First-principles data

Compound  Symmetry  Case  expt.  Theory  Remark  Result
Ca1 Cu4 O6 Pb1  #25  -  -  DFT-PBEsol  -  cell volume per atom 12.9 A^3/atom
Al1 Cr2 Mn3  #123  -  -  PET-OMat-S (machine-learned potential)  -  elastic tensor component C44 104.3 GPa; Poisson's ratio (Hill) 0.235; isotropic aggregate VP 6.795 km s⁻¹; transverse sound velocity vt of the polycrystalline aggregate 4.001 km s⁻¹; Debye temperature ΘD from the average sound velocity 585.5 K
cubic perovskite LaCuO3  -  -  -  r²SCAN+SOC  -  density of states within about 0.2 eV of the Fermi energy 0.219 states/eV per atom
C4H4N8  P21/c  -  -  vdW-DF-cx  -  theoretical minimum vertical band gap 2.510 eV
Hf3 Mn2 Si4  #12  -  -  DFT-PBEsol  -  density of states within about 0.2 eV of the Fermi energy 0.547 states/eV per atom
Al1 La1 O1  #129  -  -  TM  -  density of states within about 0.2 eV of the Fermi energy 0.550 states/eV per atom
Ag4SnBi  F-43m  -  -  SevenNet-l3i5 (machine-learned potential)  without LO-TO splitting  highest-frequency Γ mode without LO–TO splitting 197 1/cm
Mo4 Ta1 W5  #123  ε_biax = +3% in the (001) plane  -  DFT-HSE06  -  theoretical Eg 0.00 eV
Hf1 S8 Se2 Sn4  #156  -  -  evGW0@PBEsol  -  theoretical Eg 1.46 eV
Ca4 Se5 Zn1  #166  -  -  MACE-MPA-0 (machine-learned potential)  without LO-TO splitting  highest-frequency Γ mode without LO–TO splitting 257 1/cm
CS2 (carbon disulfide)  #136  pressurized to 2 GPa  CS2 (Cmce) at ambient pressure: highest zone-centre phonon 1530 cm⁻¹ (ATR infrared)  CHGNet 0.3.0+D3(BJ) (machine-learned potential)  without LO-TO splitting  highest-frequency Γ mode without LO–TO splitting 1560 1/cm
Bi1 Cu3  #139  with the lattice vectors of Ni3Bi  -  PET-OMat-S (machine-learned potential)  -  elastic tensor component C44 8.14 GPa; Poisson's ratio (Hill) 0.448; isotropic aggregate VP 4.008 km s⁻¹; transverse sound velocity vt of the polycrystalline aggregate 1.235 km s⁻¹; Debye temperature ΘD from the average sound velocity 174.0 K